* rhombohedral RbFrI2 (No. 166): HSE computed bandgap 4.69 eV
* tetragonal NiNd2O4 (No. 139): r²SCAN+U atomic volume 12.9 Å³/atom [experiment: volume 12.96 Å³/atom (diffraction)]
* orthorhombic NbO2Br (No. 62): r²SCAN+rVV10 E_form -2.37 eV per atom
* trigonal ScCd2NaTe4 (No. 164): r²SCAN atomic volume 32.2 Å³/atom
* tetragonal AlBa3O4Cl (No. 140): r²SCAN crystallographic density D_x 5.25 g/cm³, cohesive energy (E_coh) 5.37 eV per atom
* rhombohedral Sc3SbS6 (No. 146): diffusion Monte Carlo on cohesion (with LDA's fixed nodes, against r²SCAN+rVV10) ΔE_coh (DMC − DFT) -0.31 eV per atom
* orthorhombic WK3OHS4 (No. 31): r²SCAN+rVV10 atomic volume 24.2 Å³/atom
* hexagonal Sn3PtTi2Zr3 (No. 193): r²SCAN E_form -0.63 eV per atom
* triclinic Fe5Na4O10 (No. 2): r²SCAN+U (remark: the magnetic order is undecided) total magnetic moment per atom 0.21 Bohr magnetons per atom
* KBa3Ag4O8 (I4/mmm): r²SCAN crystallographic density D_x 6.35 g/cm³, energy relative to the most stable decomposition products 34 meV per atom, cohesive energy (E_coh) 3.95 eV per atom, N(E_F) 0.22 per eV per atom
* trigonal Cd2CaP2 (No. 164): r²SCAN atomic volume 22.4 Å³/atom [experiment: volume 22.28 Å³/atom (diffraction)]
* orthorhombic GaNiGe (No. 64), no spin: r²SCAN crystallographic density D_x 7.73 g/cm³, cohesive energy (E_coh) 4.03 eV per atom, N(E_F) 0.307 per eV per atom
* β-AuSe (C2/m): HSE computed bandgap 0.14 eV [experiment: band gap 0.7 eV (β, bulk)]
* cubic SnGaFe6 (No. 225): GGA-PBE E_form 0.00 eV per atom
* triclinic PbO3H3 (No. 1): r²SCAN E_form -1.06 eV per atom
* Fe3Co3Si2 (Pn-3m): r²SCAN crystallographic density D_x 7.67 g/cm³, energy relative to the most stable decomposition products -16 meV per atom, cohesive energy (E_coh) 5.07 eV per atom, N(E_F) 0.18 per eV per atom
* Ti3Co2H10 (I4/mmm): r²SCAN largest atomic magnetic moment 1.15 μ_B, net magnetization 0.00 T, abs((N_↑ − N_↓)/(N_↑ + N_↓)) at E_F 0.0 %, energy of the lowest non-ferromagnetic order relative to the ferromagnetic state -31 meV per magnetic atom
* trigonal ordered Rb1.5Na0.5MoO4 (No. 164): HSE computed bandgap 6.11 eV [experiment: optical gap 4.84 eV (UV-vis-NIR diffuse reflectance edge)]
* rhombohedral GaYO2 (No. 160): r²SCANh total magnetic moment per atom 0.00 Bohr magnetons per atom
* α-CsCl (Pm-3m): DD-RSH-CAM with spin-orbit coupling computed DD-RSH-CAM minimum direct gap minus fundamental gap 0.00 eV
* orthorhombic AuKTe (No. 51): HSE computed direct band gap 1.35 eV
* monoclinic NpNa5O6 (No. 12): r²SCAN total magnetic moment per atom 0.00 Bohr magnetons per atom
* triclinic Mn3Li4O7 (No. 1): r²SCAN total magnetic moment per atom 0.79 Bohr magnetons per atom
* tetragonal PdRb3F5 (No. 127): r²SCAN E_form -2.48 eV per atom